Zr2VN (space group Immm, No. 71) by PET-MAD-S 1.6 (machine-learned potential) (remark: without LO-TO splitting) → highest phonon wavenumber at q = 0 (without LO–TO splitting) 704 1/cm
FePtSi2 (space group P4/mmm, No. 123) by MACE-MPA-0 (machine-learned potential) (remark: without LO-TO splitting) → highest phonon wavenumber at q = 0 (without LO–TO splitting) 254 1/cm
Hf6MoWCo4 (space group I4/mmm, No. 139) by r²SCAN (remark: without LO-TO splitting) → highest phonon wavenumber at q = 0 (without LO–TO splitting) 206 1/cm
Sr6SnGeNF (space group F-43m, No. 216) by PBEsol+D3(BJ) (remark: without LO-TO splitting) → highest phonon wavenumber at q = 0 (without LO–TO splitting) 423 1/cm
BaBO3 (space group P1), at 3 GPa by r²SCAN (remark: without LO-TO splitting) → highest phonon wavenumber at q = 0 (without LO–TO splitting) 1429 1/cm
Sc2SeTe2 (space group R-3m) by optPBE-vdW (remark: without LO-TO splitting) → highest phonon wavenumber at q = 0 (without LO–TO splitting) 256 1/cm
Mg2Sc6O (space group Fm-3m, No. 225) by r²SCAN (remark: without LO-TO splitting) → highest phonon wavenumber at q = 0 (without LO–TO splitting) 357 1/cm
VRuGe (space group P-6m2) by HSE12s (remark: without LO-TO splitting) → highest phonon wavenumber at q = 0 (without LO–TO splitting) 300 1/cm
Sc2InAlN4 (space group Cm) by GGA-PBEsol (remark: without LO-TO splitting) → highest phonon wavenumber at q = 0 (without LO–TO splitting) 645 1/cm
VPd2Au (space group P4/mmm, No. 123), +1.5% uniaxial deformation along [100], cell otherwise fixed by r²SCAN (remark: without LO-TO splitting) → highest phonon wavenumber at q = 0 (without LO–TO splitting) 266 1/cm
Cd5SSe2Te2 (space group R3m) by r²SCAN (remark: without LO-TO splitting) → highest phonon wavenumber at q = 0 (without LO–TO splitting) 213 1/cm
Na7NbO6 (space group R3, No. 146) by GGA-PBEsol (remark: without LO-TO splitting) → highest phonon wavenumber at q = 0 (without LO–TO splitting) 643 1/cm
LaMnCoP2 (space group I-4m2) by HSE (remark: without LO-TO splitting) → highest phonon wavenumber at q = 0 (without LO–TO splitting) 433 1/cm
LiCuGa2Se4 (space group I-42m, No. 121), uniaxial strain ε = -0.5% along [100] by HSE (remark: without LO-TO splitting) → highest phonon wavenumber at q = 0 (without LO–TO splitting) 374 1/cm
Ga3AlN3Sb (space group Amm2, No. 38) by r²SCAN (remark: without LO-TO splitting) → highest phonon wavenumber at q = 0 (without LO–TO splitting) 544 1/cm
MgSO4 (space group I-4, No. 82) by HSE (remark: without LO-TO splitting) → highest phonon wavenumber at q = 0 (without LO–TO splitting) 1182 1/cm [experimental value: MgSO4 (Pnma): highest zone-centre phonon = 1256 cm⁻¹ (powder, Raman spectroscopy)]